Calculated properties

r²SCAN+rVV10 run on NiTe in F-43m, no. 216 finished: V/N = 22.5 Å³ per atom [measured: NiTe (P63/mmc): volume 18.45 Å³/atom (diffraction)]
a fit to the RPA's screening (on r²SCAN's bands) run on KICl4 in I4/mcm, no. 140 finished: screening parameter = 1.19 Å⁻¹